Computed values

When tetragonal ZrRuZn<sub>5</sub> (space group P4/mmm, #123) is calculated with DFT (PBEsol), the volume is 16.4 Å³/atom.
We ran Stillinger-Weber (force field) on trigonal Hg<sub>3</sub>Zn<sub>3</sub>SSe<sub>5</sub> (space group P3m1, #156) (remark: without LO-TO splitting) and found that its top optical phonon is 344 cm-1.
When CaH2 (space group Fm-3m) is calculated with OFR2, the volume is 12.8 Å³/atom. Experimentally, CaH2 (Pnma) has a volume of 12.25 Å³/atom (150 K, diffraction).
We ran MACE-MPA-0 (machine-learned potential) on NaBaCdBi (space group F-43m) and found that its energy of formation is -0.49 eV/atom.
We ran PET-OMat-S (machine-learned potential) on cubic ZnCoAl<sub>4</sub>O<sub>8</sub> (space group F-43m, #216) and found that its bulk modulus is 189 GPa.
We ran DFT (LDA) on Y2FeC2 (space group C2/m) (spins alternating (100) planes) and found that its density of states within about 0.2 eV of the Fermi level is 0.782 states/eV per atom and its largest spin moment on one atom is 0.392 μB.
When rhombohedral BaSrSbI (space group R3m, #160) is calculated with DFT (r2SCAN), the mean electron mass is 0.42 m_e.
When C2F6S (space group P21/m) is calculated with optB88-vdW (remark: doubtful: it includes the strain energy of another functional's geometry), the energy of formation is -0.94 eV/atom.